YLiSi (P-62m): theory against experiment

### Lattice constant c
| source | value | notes |
|---|---|---|
| experiment | 4.212 Å | X-ray diffraction |
| GGA-PBEsol | 4.206 Å | calculated |

### Lattice constant a
| source | value | notes |
|---|---|---|
| experiment | 7.023 Å | Fe2P type |
| GGA-PBEsol | 6.938 Å | calculated |